First-principles data

According to DFT-r2SCAN, MgLi2SiTe4 (I-42m, No. 121) has a theoretical minimum direct band gap of 1.802 eV. According to DFT (LDA), 1T-Sc2CCl2 (P-3m1) has a volume of 17.0 Å³ per atom. At the r²SCAN+SOC level, Ti4AuTl3 (P4/mmm) shows a DOS within ~0.2 eV of E_F of 0.836 states/eV per atom. At the DFT-r2SCAN level, ScSb2O4Cl (P4/mmm, No. 123) (fixed LuSb2O4Cl cell) shows an arithmetic mean of the Voigt and Reuss shear moduli of 43.91 GPa, a Young's modulus (Voigt–Reuss–Hill average) of 110.0 GPa, a stiffness matrix element C11 of 183.5 GPa, a stiffness matrix element C12 of 103.6 GPa and a stiffness matrix element C13 of 23.98 GPa. According to DFT (LDA), MgLi2SiS2Se2 (Pm, No. 6) (Pm ordering, 50% unlike pairs) has a theoretical band-gap energy of 2.34 eV. According to rev-vdW-DF2, ZrSeTe (P2/m, No. 10) (remark: doubtful: it relaxed to a cell whose proportions differ from the given one's by over 8%) has a DOS within ~0.4 eV of E_F of 0.256 states/eV per atom and a relative energy vs. C2/m ordering of 6.698 meV/atom. At the MACE-MPA-0 (machine-learned potential) level, Li2CuBiS4 (I-42m) shows an arithmetic mean of the Voigt and Reuss shear moduli of 12.34 GPa, a Young's modulus (Voigt–Reuss–Hill average) of 33.51 GPa, a stiffness matrix element C11 of 50.25 GPa, a stiffness matrix element C12 of 35.20 GPa, a stiffness matrix element C13 of 34.22 GPa and a stiffness matrix element C33 of 46.48 GPa. According to DFT (LDA), TiNb3CN3 (P3m1, No. 156) (-3.6% axial strain along [11-20] at fixed cross-section) has a DOS within ~0.2 eV of E_F of 0.402 states/eV per atom. According to rSCAN, Mn2CoIn (F-43m) (remark: doubtful) has a DOS within ~0.2 eV of E_F of 0.395 states/eV per atom, a mean magnitude of the group velocity on the Fermi surface of 2.806 10⁵ m/s, a spin polarization near the Fermi level of 46.63 % and a maximum atom-resolved spin moment of 3.445 μB. At the DFT-HSE06 level, Nb2CoCu (I4/mmm, No. 139) (under uniaxial strain of -3% in the [110] direction) shows a volume of 14.2 Å³ per atom. According to SevenNet-0 (machine-learned potential), Li2CdSiTe4 (P1, No. 1) has a compression modulus of 14 GPa. At the PET-OMat-S+D3(BJ) (machine-learned potential) level, C6Cl2N2S4 (P21/c, No. 14) shows a volume of 16.5 Å³ per atom. As measured, C6Cl2N2S4 (P21/c) has a volume of 16.90 Å³/atom (293 K, diffraction). According to DFT-PBEsol, UGeS (I4/mmm, No. 139) has a volume of 18.6 Å³ per atom. Experimentally, UGeS (P4/nmm) has a volume of 20.11 Å³/atom (diffraction). At the r²SCAN+rVV10 level, Nb3VAu2 (P-1) shows a formation energy of -0.11 eV per atom. According to DFT-HSE06, BaMoS4 (I41/a, No. 88) has a calculated density of 3.494 g/cm³, a mean distance to the closest neighbouring atom of 2.352 angstrom, a unit cell dimension a of 6.456 angstrom, a c-axis length of 16.49 angstrom and an average distance from the S site to its first coordination shell of 2.174 angstrom. According to MACE-MPA-0 (machine-learned potential), CoNi3Al2 (P4mm, No. 99) has a stiffness matrix element C44 of 124.3 GPa, an isotropic Poisson ratio (VRH) of 0.332, a speed of sound (longitudinal, polycrystalline) of 5.846 km/s, an aggregate shear-wave velocity V_S of 2.932 km/s and a Debye temperature from elastic constants of 432.5 K.